Simulation summary

1. NbCoMo4 (space group Cmm2): SevenNet-l3i5 (machine-learned potential) Hill-averaged shear modulus GH 47.61 GPa, aggregate Young's modulus Y (VRH) 133.8 GPa, νH 0.405, speed of sound (longitudinal, polycrystalline) 5.560 km/s, transverse acoustic velocity vT in polycrystalline form 2.217 km/s, Debye temperature (elastic) 301.2 K
2. CaLaLuZn (space group I4/mmm): PBEsol+SOC mean density of states in a window of roughly ±0.2 eV centred on EF 1.130 states/eV per atom
3. Pb2MgSnTe4 (space group #160), same cell size and shape as Pb2CdSnTe4: GGA-PBEsol average nearest-neighbor distance 3.111 Å, mean Mg-site bond distance (CN = 6) 3.016 Å
4. MgPb2HgTe4 (space group #6): r²SCAN ρ 6.545 g/cm3, average nearest-neighbor distance 2.886 Å, a-axis lattice constant 7.795 Å, b 4.521 Å, unit-cell parameter c 8.676 Å, β (conventional cell) 107.4 degrees
5. In2Al2NSb3 (space group #160): MACE-MPA-0 (machine-learned potential) enthalpy of formation 0.1 eV atom⁻¹
6. BeCuGaSe3 (space group #8): r²SCAN enthalpy of formation -0.7 eV atom⁻¹
7. Ti2Rh (space group #139), -3% uniaxial deformation along [001]: revTPSS mean density of states in a window of roughly ±0.2 eV centred on EF 0.495 states/eV per atom, mean Fermi velocity ⟨vF⟩ 3.929 10⁵ m/s, strain energy Es 9.614 meV per atom, uniaxial stress σ (positive in tension) -6.080 GPa
8. Ag5Li (space group Pmmm): AM05 mean density of states in a window of roughly ±0.2 eV centred on EF 0.270 states/eV per atom
9. ZrNbCN (space group #123): GGA-PBEsol mean density of states in a window of roughly ±0.2 eV centred on EF 0.359 states/eV per atom, mean Fermi velocity ⟨vF⟩ 7.824 10⁵ m/s, Hill-averaged shear modulus GH 186.3 GPa, aggregate Young's modulus Y (VRH) 460.2 GPa, C11 546.0 GPa, C12 239.3 GPa
10. Co2AlSi (space group #123): r²SCAN mean density of states in a window of roughly ±0.2 eV centred on EF 0.246 states/eV per atom, mean Fermi velocity ⟨vF⟩ 6.806 10⁵ m/s, spin polarization P close to the Fermi level 55.34 %, maximum atom-resolved spin moment 0.734 μ_B
11. YScAl2N4 (space group #160): GGA-PBEsol C33 479.2 GPa, C44 137.3 GPa, νH 0.237, speed of sound (longitudinal, polycrystalline) 9.020 km/s, transverse acoustic velocity vT in polycrystalline form 5.293 km/s, Debye temperature (elastic) 797.5 K
12. TlBr2I (space group C2/m): r2SCAN+rVV10 lowest optical phonon frequency at Γ (imaginary shown as negative) 22.34 cm⁻¹
13. ZrPbO4 (space group Cmmm): RS-DDH computed VBM–CBM gap 2.5 eV
14. VRh3 (space group #221), +2.4% uniaxial deformation along [001]: PET-MAD-S 1.6 (machine-learned potential) mean atomic volume 14 Å³ per atom [experiment: unstrained VRh3 (Pm-3m): volume = 13.55 Å³/atom (diffraction)]
15. Cd4SSe2Te (space group P-4m2): PET-OMat-S (machine-learned potential) enthalpy of formation -0.6 eV atom⁻¹
16. YAgO (space group #129): SevenNet-l3i5 (machine-learned potential) mean atomic volume 19 Å³ per atom
17. Hf2SnSe4Te2 (space group #12): LDA mean density of states in a window of roughly ±0.4 eV centred on EF 0.368 states/eV per atom
18. Ti4NiPt3Ge4 (space group #215): LDA enthalpy of formation -0.9 eV atom⁻¹
19. BaCu2TiO3Se (space group #1): GGA-PBEsol Hill-averaged shear modulus GH 15.83 GPa, aggregate Young's modulus Y (VRH) 43.05 GPa, νH 0.360, speed of sound (longitudinal, polycrystalline) 3.629 km/s, transverse acoustic velocity vT in polycrystalline form 1.697 km/s
20. Ta4NbVC3 (space group #156): HSE (remark: doubtful: the k-mesh, or the interpolation on it, may be too coarse) mean density of states in a window of roughly ±0.2 eV centred on EF 0.233 states/eV per atom
21. W4Nb3 (space group #160): HSE enthalpy of formation -0.1 eV atom⁻¹
22. wurtzite CdO, +4.5% biaxial (10-10) strain at constant perpendicular cell length: GGA-PBEsol (remark: without LO-TO splitting) highest phonon wavenumber at q = 0 (without LO–TO splitting) 394 cm⁻¹ [experiment: unstrained CdO (rocksalt, Fm-3m): highest zone-centre phonon = 262 cm⁻¹ (infrared measurements)]
23. MgY2SiO6 (space group #87): SevenNet-0 (machine-learned potential) lowest optical phonon frequency at Γ (imaginary shown as negative) -167.1 cm⁻¹
24. TeS2 (space group #166), under biaxial strain of -2% in the (0001) plane: r2SCAN+D3(BJ) (remark: without LO-TO splitting) highest phonon wavenumber at q = 0 (without LO–TO splitting) 315 cm⁻¹